DFT results

r2SCAN+rVV10 gives Ag₁₃Te (space group Cmcm) a density of 10.15 g/cm³, an energy above competing phases of 11 meV/atom, a cohesive energy of 3.13 eV/atom and a states at Fermi level of 0.26 per eV per atom.

r²SCAN predicts that CaGe₆Ni₃₅Zn₂₂ (space group Cmmm) has a bulk modulus of 164 GPa.

r²SCAN predicts that tungsten sulfide selenide (space group Cm) has a density of 7.95 g/cm³, an energy above competing phases of 0 meV/atom and a cohesive energy of 5.24 eV/atom.

HSE06 gives Ag2S (space group Cmcm) a net moment of 0.00 μB/atom.

r²SCAN gives Ba₁₂O₂₀Sr (space group R3̄) a density of 5.57 g/cm³, an energy above competing phases of 58 meV/atom and a cohesive energy of 4.80 eV/atom.

r²SCAN gives Rb4BaSrTh2O8 (space group C2/m) an energy of formation of -2.77 eV/atom.

r²SCAN gives Pd (space group Fm-3m) a volume of 15.0 Å³/atom. Measurements on Pd (Fm-3m) find a volume of 14.71 Å³/atom (diffraction).

r2SCAN+U predicts that AlBeCuO₄ (space group Pnma) has a density of 4.58 g/cm³ and an energy above competing phases of 63 meV/atom.

optB86b-vdW gives GaSnSbSiS6 (space group P-1) a net moment of 0.00 μB/atom.

r²SCAN predicts that Ga₃W (space group Immm) has a net moment of 0.00 μB/atom.

r²SCAN predicts that the (110) facet of AuCs₂Si (space group I4̄2m) has an ionization energy of 2.72 eV.

r2SCAN+rVV10 predicts that K2BaB3CN2 (space group C2) has a density of 2.11 g/cm³, an energy above competing phases of 70 meV/atom, a cohesive energy of 5.16 eV/atom and a states at Fermi level of 0.16 per eV per atom.

r²SCAN predicts that Hᵢ in Lu₄N₄Zr (space group C2/m) has a binding energy of one added H atom of 0.72 eV, a volume that one added H atom takes up of -1.0 Å³ and a change of the cell's net moment with one H atom added of 0.00 μB.

GGA-PBEsol gives C₅HfNb₄ (space group I4/mmm) a shear modulus of 214 GPa and a Young's modulus of 520 GPa.

r2SCAN+rVV10 predicts that Na2GeSe3 (space group P21/c) has a shear modulus of 10 GPa and a Young's modulus of 26 GPa.

r2SCAN+rVV10 predicts that B₄Ga₃O₁₂Tl (space group R3̄c) has a density of 5.84 g/cm³, an energy above competing phases of 38 meV/atom and a cohesive energy of 5.75 eV/atom.

r2SCAN+rVV10 predicts that Th3As4 (space group I-43d) has an energy of formation of -1.57 eV/atom.

r²SCAN gives La₈MoO₄₈Sb₇Ti₇W (space group P312) (remark: the magnetic order is undecided) a largest atomic moment of 1.50 μB, a magnetisation of 0.04 T and a lead of parallel spins over the best other order of 0.0 meV per magnetic atom.

r²SCAN gives GaRh₄VZn₄ (space group Amm2) a shear modulus of 59 GPa and a Young's modulus of 160 GPa.

r2SCAN+U predicts that Cu₄Nb₅Pb₅ (space group Cmmm) has a net moment of 0.00 μB/atom.

r2SCAN+rVV10 predicts that Mo₆Na₂S₃Se₃ (space group P2₁/m) has a net moment of 0.00 μB/atom.

r²SCAN gives Mg₃Si₂Y₄ (space group Amm2) an energy of formation of -0.35 eV/atom.

r²SCAN predicts that lanthanum oxycyanamide (space group P3̄m1) has a net moment of 0.00 μB/atom.

HSE06 predicts that B₈BaC₂N₆ (space group Pnnm) has a theoretical band gap with spin-orbit coupling of 2.44 eV.